Formula	Space group	Case	Method	Remark	Result	experimental value
MgTi3N4	I4/mmm, tetragonal	-	r²SCAN	-	ρ 4.90 g/cm³; energy above the lowest-energy combination of other phases 1 meV per atom; energy of cohesion 6.13 eV/atom; total density of states (TDOS) at EF 0.31 per eV per atom	-
Ca5Al2Bi6	Pbam, orthorhombic	-	r2SCAN+rVV10	-	minimum anti-site pair energy 1.59 eV	-
MgP4 (magnesium tetraphosphide)	P21/c, monoclinic	-	r²SCAN	-	shear modulus μ 42 GPa; elastic modulus 103 GPa	-
CuAu-I Ga0.5Al0.5As	-	-	r2SCAN+rVV10	-	Wulff shape elongation 1; equilibrium morphology flatness 1.01; surface area fraction of the dominant form on the equilibrium crystal shape 62 %; Wulff-averaged surface energy 0.93 J m-2; formation energy at a particle size of 5 nm -0.348 eV/atom; sphericity of the equilibrium crystal shape 0.92	-
Sc2HfN3	P-3m1	-	PBEsol	-	cell volume per atom 11 Å³ per atom	-
D019 Fe3Sn(10-10) slab	P63/mmc, hexagonal	slab: large	r²SCAN	-	OH adsorption energy (r2SCAN) -0.55 eV	-
Cs2NaGdBr6	Fm-3m	-	r²SCAN	the magnetic order is undecided	maximum local magnetic moment 6.97 μB; volume magnetization μ0M 0.22 T; energy of the lowest non-ferromagnetic order relative to the ferromagnetic state 0.0 meV per magnetic atom	-
monoclinic gadolinium(III) oxide	C2/m, monoclinic	-	HSE06	-	calculated Eg 5.3 eV	optical gap 5.1 eV (roughly, at an unstated temperature, by electron energy-loss spectroscopy, on a thinned polycrystal)